DFT results

We ran hybrid DFT (HSE06) on K3As [P6/mmm] and found that its calculated minimum direct energy gap is 0.24 eV and its D_calc is 1.59 g/cc. Experimentally, K3As (hexagonal, P63/mmc) has a density of 2.14 g/cm³ (calculated from crystal structure).

When KLi3Zr2Br12 [C2] is calculated with hybrid DFT (HSE06), the calculated minimum direct energy gap is 3.95 eV.

We ran hybrid DFT (HSE06) on RbCdAs [Pnma] and found that its calculated minimum direct energy gap is 0.33 eV.

When K2Ag2SiS4 [Fddd] is calculated with hybrid DFT (HSE06), the calculated minimum direct energy gap is 3.39 eV.

When PbEu2SnTe4 [P4/mmm] is calculated with r2SCAN+rVV10, the calculated minimum direct energy gap is 0.18 eV.

We ran hybrid DFT (HSE06) on AgInS2 [R-3m] and found that its calculated minimum direct energy gap is 0.86 eV. Experimentally, AgInS2 (tetragonal chalcopyrite, I-42d) has a band gap of 1.87 eV.

When AcCuMgS3 [P2_1/m] is calculated with HSEsol, the calculated minimum direct energy gap is 1.99 eV, the D_calc is 5.51 g/cc and the formation energy ΔEcp relative to the most competing phases is 32 meV atom⁻¹.

When NaCu2SbS4 [I-42m] is calculated with hybrid DFT (HSE06), the calculated minimum direct energy gap is 1.63 eV, the D_calc is 3.77 g/cc and the formation energy ΔEcp relative to the most competing phases is 14 meV atom⁻¹.

When LiYSe2 [I4_1/amd] is calculated with hybrid DFT (HSE06), the calculated minimum direct energy gap is 2.38 eV.

When Ga(SO4)F [Cm] is calculated with r2SCAN+rVV10, the calculated minimum direct energy gap is 4.92 eV.

We ran hybrid DFT (HSE06) on Tl2Cu2ZrS4 [P4_2/mcm] and found that its calculated minimum direct energy gap is 2.40 eV.

We ran hybrid DFT (HSE06) on Na2LiSb [P6_3/mmc] and found that its calculated minimum direct energy gap is 1.33 eV.

When Ga(OH)F2 [C2] is calculated with hybrid DFT (HSE06), the calculated minimum direct energy gap is 6.12 eV.

When KTa(BO3)2 [R-3m] is calculated with hybrid DFT (HSE06), the calculated minimum direct energy gap is 4.60 eV.

We ran HSE06+D3 on Pb2GaO3Cl [R32] and found that its calculated minimum direct energy gap is 3.68 eV, its D_calc is 6.39 g/cc and its formation energy ΔEcp relative to the most competing phases is 251 meV atom⁻¹.

We ran hybrid DFT (HSE06) on Sr2YNbO6 [P21/c] and found that its calculated minimum direct energy gap is 4.97 eV, its D_calc is 5.38 g/cc and its formation energy ΔEcp relative to the most competing phases is -17 meV atom⁻¹. As measured, it has a band gap of 3.9 eV (powder, diffuse reflectance).